Computed values

LDA run on TiPdPb in F-43m finished: volume = 19.5 A^3/atom
PBEsol run on InGa4P3Sb2 in Imm2, +0.8% [001] uniaxial strain finished: volume = 24.3 A^3/atom
rVV10 run on C16H4Cl4N4 in P-1 finished: volume = 12.4 A^3/atom; vs expt.: volume = 12.89 Å³/atom (296 K, diffraction)
PBEsol run on YNiIn in C2/m finished: volume = 20.1 A^3/atom
MACE-MPA-0 (machine-learned potential) run on IrPt4Ag3 in P3m1 finished: volume = 16.3 A^3/atom
LDA run on Hf2ReRh in P4/mmm finished: volume = 16.5 A^3/atom
PBEsol run on PdNiInSn in P4mm finished: volume = 17.3 A^3/atom
r2SCAN run on Hf3CoNi2Si3 in P3m1, +4.5% [0001] uniaxial strain finished: volume = 16.4 A^3/atom
PBEsol run on Pt4Mg3Al in I4/mmm finished: volume = 15.0 A^3/atom
PBEsol run on Al4ZrGeS10 in Amm2 finished: volume = 20.5 A^3/atom
HSEsol run on FeSn2 in Fddd finished: volume = 19.4 A^3/atom; vs expt.: FeSn2 (I4/mcm): volume = 18.92 Å³/atom (295 K, diffraction)
r2SCAN run on strontium in Im-3m, -1.5% biaxial strain parallel to (111) finished: volume = 54.2 A^3/atom; vs expt.: unstrained Sr (Fm-3m): volume = 56.32 Å³/atom (diffraction)